{"formula": "VLi₂Se₂", "sg": "P4̄m2", "case": "FM state", "xc": "DFT-LDA", "magnetic moment [μB/atom]": 0.57}
{"formula": "AlAuO₂", "sg": "P4/mmm", "xc": "DFT-LDA", "Fermi velocity averaged over the Fermi surface [10⁵ m/s]": 2.176}
{"formula": "InYTe₂Cl₂", "case": "2D sheet, isotropic in-plane strain of +1.2%", "xc": "DFT (PBE)", "remark": "doubtful", "ionization potential (IP) [eV]": 5.81}
{"formula": "AlGaIn₂O₆", "sg": "Cm", "case": "-2% [010] uniaxial strain", "xc": "HSE06@PBE", "computed VBM–CBM gap [eV]": 3.01}
{"formula": "NbLaBa₂O₆", "sg": "Fm3̄m", "case": "in the Ba₂LuNbO₆ lattice", "xc": "MACE-MPA-0 (machine-learned potential)", "isotropic shear modulus μ (Hill approximation) [GPa]": 65.74, "modulus of elasticity (Hill average) [GPa]": 177.9, "C11 [GPa]": 371.7, "C12 [GPa]": 116.9, "C44 [GPa]": 40.81, "VRH Poisson's ratio": 0.353}
{"formula": "Ti₄S₃Se₃Te₂", "sg": "Pm", "case": "in the Mo₄S₃Se₃Te₂ lattice", "xc": "LAK", "remark": "doubtful", "density of states within about 0.4 eV of the Fermi energy [states/eV per atom]": 0.533}
{"formula": "SMoO₆", "sg": "P4/mbm", "xc": "PET-OMat-S (machine-learned potential)", "average volume per atom [Å3/atom]": 11.1, "observed": "SMoO6 (C2/c): volume = 14.08 Å³/atom (153 K, diffraction)"}
{"formula": "LiAgGa2", "sg": "Fm-3m", "case": "on the lattice of LiPdGa2", "xc": "SevenNet-l3i5 (machine-learned potential)", "frequency of the lowest Γ-point optical mode (negative values denote imaginary frequencies) [cm⁻¹]": 114.5}
{"formula": "cubic HfO₂", "xc": "SevenNet-l3i5 (machine-learned potential)", "ΔE relative to P21/c [meV per atom]": 84.91}
{"formula": "SnW₂S₅Se", "case": "2D sheet", "xc": "DFT (PBE)", "nearest-neighbor distance averaged over all atoms [angstrom]": 2.458, "thickness between the outermost atoms [angstrom]": 3.275, "a-axis length [angstrom]": 3.334, "length of lattice vector b [angstrom]": 18.08, "⟨dNN⟩ (Sn site, 6-fold coordination) [angstrom]": 2.669}
{"formula": "YSc4N5", "sg": "Immm", "case": "-3% biaxial strain in the (001) plane", "xc": "DFT (PBE)", "average volume per atom [Å3/atom]": 11.6}
{"formula": "Bi₅SbSe₂Te₇", "sg": "P3m1", "xc": "rVV10", "ΔHf [eV atom⁻¹]": -0.24}